Simulation summary

With DFT (LDA), we obtain for W2MoGeSi5 (space group Fmm2) (+0.8% biaxial strain in the (001) plane) (remark: doubtful) a N(E) within ~0.2 eV of E_F of 0.092 states/eV per atom.

Calculations on Cd3ZnTe4 (space group Cmmm) with DFT-PBEsol yield a N(E) within ~0.2 eV of E_F of 0.294 states/eV per atom.

With DFT (LDA), we obtain for LiSbSe2 (space group Cm) (+3% biaxial strain in the (001) plane) a mean atomic volume of 23.3 Å3/atom.

With DFT-r2SCAN, we obtain for HfMoN2 (space group P-3m1) (+1.6% biaxial strain in the (11-20) plane, other dimensions held) a N(E) within ~0.2 eV of E_F of 0.287 states/eV per atom, an average v_F of 3.789 10⁵ m/s, an energy relative to the unstrained structure of 12.99 meV atom⁻¹ and a mean in-plane stress σ_∥ (positive = tensile) of 11.83 GPa.

With DFT-r2SCAN, we obtain for Nb7MoN8 (space group Pmm2) (+0.8% biaxial strain in the (010) plane) a lattice constant a of 2.983 Å, a b of 11.13 Å, a unit-cell parameter c of 5.160 Å, a volumetric mass density of 8.324 g/cm3, a mean nearest-neighbour (NN) spacing of 2.203 Å and a smallest first-neighbour distance of nitrogen of 2.185 Å.

With EAM (force field), we obtain for Co2PtPd (space group Pmmm) (+1.5% biaxial strain in the (001) plane) a mean in-plane stress σ_∥ (positive = tensile) of 4.622 GPa.

Calculations on RuIrSi4 (space group R-3m) with DFT-PBEsol yield a N(E) within ~0.2 eV of E_F of 0.403 states/eV per atom.

With DFT-PBEsol, we obtain for HfCrN2 (space group P-6m2) (on the lattice of HfTiN2) a magnetic moment of 0.45 Bohr magnetons per atom.

With DFT-PBEsol, we obtain for MgZnO2 (space group P3m1) (-0.75% uniaxial strain along [0001]) a reciprocal of the direction-averaged inverse hole effective mass of 1.027 mₑ, an energy relative to the unstrained structure of 0.258 meV atom⁻¹ and a longitudinal stress in uniaxial tension (+) or compression (−) of -0.794 GPa.

Calculations on CaSnO3 (space group R3m) (at 4 GPa) with CHGNet 0.3.0 (machine-learned potential) yield a mean atomic volume of 13.3 Å3/atom. In the lab, CaSnO3 (Pm-3m) at ambient pressure shows a volume of 10.97 Å³/atom (diffraction).

With AM05, we obtain for Mn2Co2N (space group P4/mmm) (+1% biaxial strain in the (110) plane) a N(E) within ~0.2 eV of E_F of 1.231 states/eV per atom, a spin polarization around the Fermi energy of -9.98 % and a maximum site-projected spin moment of 1.979 Bohr magnetons.

Calculations on KLaTi2O6 (space group Fm-3m) with DFT-PBEsol yield a calculated band gap E_g of 1.75 eV.